Simulation summary

We ran HSEsol on CsErSe3Zn [Cmcm, no. 63] (remark: without LO-TO splitting) and found that its top zone-centre optical mode is 240 cm^-1. We ran HSE06+D3 on ordered Bi2Te1.5Se1.5 [R3m, no. 160] and found that its calculated smallest valence-to-conduction band separation at the same k-point is 0.40 eV, its mass per unit volume is 8.15 g cm⁻³ and its ΔE vs. competing phases is 0 meV atom⁻¹. We ran r2SCAN+rVV10 on Cd11Na3 [Immm, no. 71] and found that its bulk modulus B_0 is 41 GPa. We ran r²SCAN on AgZn2InS4 [I-42m] and found that its aa component of the lattice thermal conductivity tensor at 300 K (BTE with r2SCAN force constants) is 3.60 W m⁻¹ K⁻¹, its r2SCAN lattice thermal conductivity κ_L in the b direction at 300 K from the phonon Boltzmann equation is 3.60 W m⁻¹ K⁻¹, its phonon thermal conductivity along the c axis at 300 K from r2SCAN Boltzmann transport calculations is 3.47 W m⁻¹ K⁻¹, its mean free path above which phonons carry half of the heat at 300 K (Boltzmann transport, r²SCAN) is 49.9 nm, its mean κ_lat at 300 K with no phonon–isotope scattering (r2SCAN phonon BTE) is 3.60 W m⁻¹ K⁻¹ and its 4ph scattering rate Γ_4ph normalised by the total rate for heat-carrying modes at 300 K (BTE with r2SCAN force constants) is 28.5 %. We ran r²SCAN on Ga3NiZr2 [Cm, no. 8] and found that its bulk modulus B_0 is 133 GPa. When BaFeO6Te [C2, no. 5] is calculated with HSE06, the calculated E_g is 2.02 eV. We ran r²SCAN on Rh12Si7U2 [P-3, no. 147] (remark: the magnetic order is undecided) and found that its magnetization M is 0.20 Bohr magnetons per atom. When In5Ni3Y2 [Cmc21, no. 36] is calculated with r²SCAN, the r2SCAN plasma frequency is 3.25 eV, the electrical resistivity of a square nanowire 8 nm wide at 300 K (r2SCAN) is 25.8 μΩ·cm, the electrical resistivity due to phonon scattering at 77 K, calculated with Ziman's formula and the r2SCAN functional is 8.19 μΩ·cm, the τ_Drude (300 K, r2SCAN) is 11.0 fs, the r2SCAN phonon-limited TCR at 300 K is 0.349 % per K and the electrical resistivity anisotropy ratio (max/min) is 6.72. When Rh5Ru4 [R-3m, no. 166] is calculated with r²SCAN, the bulk modulus B_0 is 305 GPa. When wurtzite-derived cadmium germanium nitride is calculated with Meep, on r2SCAN with the gap of HSE06, the efficiency of one zone of a flat lens at a wavelength of 633 nm is 55.9 %. We ran r2SCAN+rVV10 on PrLuO3 [Pnma] and found that its ΔE_f is -3.78 eV atom⁻¹. When P4O8 [C2/c] is calculated with HSE06+D3, the calculated E_g is 5.71 eV. When AlPrPt [P-62m, no. 189] is calculated with isotropic Eliashberg theory in r2SCAN, the superconducting critical temperature T_c from the isotropic Eliashberg equations is 4.4 K. We ran r²SCAN on the (110) facet of IrOTi3 [Cmcm, no. 63] and found that its surface energy γ is 2.22 J m-2. When NbSe3 [P21/m] is calculated with r2SCAN+rVV10, the mean atomic volume is 21.8 Å^3/atom. Measurements on NbSe3 (P21/m) find a volume of 21.24 Å³/atom (diffraction). We ran r²SCAN on SSe2Y6 [P21/c, no. 14] and found that its ΔE_f is -1.33 eV atom⁻¹.